Simulation summary

Neutral He at an interstitial site in Ba5LaO6 (space group C2/m, No. 12) (36-atom cell) was studied in DFT (r2SCAN), where its DOS within ~0.4 eV of EF equals 0.192 states/eV per atom. Within DFT (LDA), a 2D sheet of CuTeSeCl (space group P21/c, No. 14) (1 layer) is found to have a computed min. direct gap of 1.194 eV. Ti5Al2C2N (space group R-3m, No. 166) was studied in HISS, where its DOS within ~0.4 eV of EF equals 0.282 states/eV per atom. YZrGe (space group I4/mmm, No. 139) was studied in DFT (r2SCAN), where its DOS within ~0.2 eV of EF equals 1.068 states/eV per atom. Within DFT (r2SCAN), MgV2O4 (space group P3m1, No. 156) is found to have a DOS within ~0.4 eV of EF of 0.382 states/eV per atom, a spin polarisation near the Fermi level of 99.84 % and a maximum atom-resolved spin moment of 1.710 μ_B. Experimentally, MgV2O4 (tetragonally distorted spinel, I-4m2) has an ordered moment of 0.47 μB (for V, neutron diffraction). Within r2SCAN+SOC, neutral antisite Se on the Ag sublattice in Ag4SnSe5 (space group I4/m, No. 87) (40-atom cell, from the pure elements) (remark: doubtful: it includes the strain energy of another functional's geometry) is found to have a formation energy of 0.73 eV. CdSiN2(010) surface (space group Pna21, No. 33) (6.7 Å film) was studied in DFT (PBEsol), where its specific surface energy equals 1.86 J/m^2. Pt3Cu(11-20) surface (space group R-3m, No. 166) (4.1 Å film) was studied in AM05, where its electron work function equals 5.01 eV. A neutral Co vacancy defect in TaMoRh3Co3 (space group P-6m2, No. 187) (24-atom cell, from the pure elements) was studied in DFT (LDA) (remark: doubtful: it includes the strain energy of another functional's geometry), where its formation energy equals 2.57 eV. Within hybrid DFT (HSE06), a Sn-on-As substitution in TaNbCAs (space group P-3m1, No. 164) (1 in 8) is found to have a substitution energy of 1.88 eV. W substituting for Mo in MoRu2Ni2 (space group I4mm) (1 in 5) was studied in r2SCAN+rVV10, where its DOS within ~0.4 eV of EF equals 1.174 states/eV per atom. Within r2SCAN+D3(BJ), a 2D sheet of Pt2S3Se (space group Cm, No. 8) (1 layer) (remark: doubtful) is found to have a valence band maximum below the vacuum level of 6.60 eV.